DFT results

1. GaN (P63/mmc, #194), pressure: 10 GPa: PET-OMat-S (machine-learned potential) bulk modulus B_0 202 GPa; vs experimental value: GaN (wurtzite, P63mc) at ambient pressure: bulk modulus = 210 GPa (300 K, adiabatic, from the measured elastic constants)
2. NiIrGeSi (P21/m, #11): PBE mass density 10.19 g/cm3, mean nearest-neighbor separation 2.377 Å, lattice parameter a 5.329 Å, unit-cell parameter b 3.533 Å, unit cell dimension c 6.086 Å, angle between the a and c axes of the conventional cell 90.08 deg
3. WIrCoAl (P4mm): SevenNet-0 (machine-learned potential) (remark: doubtful: it relaxed to a cell whose proportions differ from the given one's by over 8%) formation energy from the elements -0.4 eV/atom
4. SnO, sheet: PBEsol ionization potential 5.5 eV
5. InNb2C MAX phase, biaxially strained by -0.75% in the (11-20) plane: optB86b-vdW electronic density of states near the Fermi level (within about 0.2 eV) 0.455 states/eV per atom
6. Ga5N2P2As (R3m, #160), uniaxial strain ∥ [0001]: +2%: PBE mean atomic volume 18 Å3/atom
7. Mn4BO7 (P63, #173): PBE+U lattice parameter a 7.871 Å, unit cell dimension c 4.808 Å
8. Cs2SiF6 (Fm-3m, #225): PBE lowest optical phonon frequency at Γ (imaginary shown as negative) 58.97 cm-1, direction-averaged optical dielectric constant 1.967, isotropically averaged refractive index n(λ → ∞) 1.402, double refraction (n_e − n_o) 0.000; vs experimental value: refractive index = 1.39 (at 589.3 nm)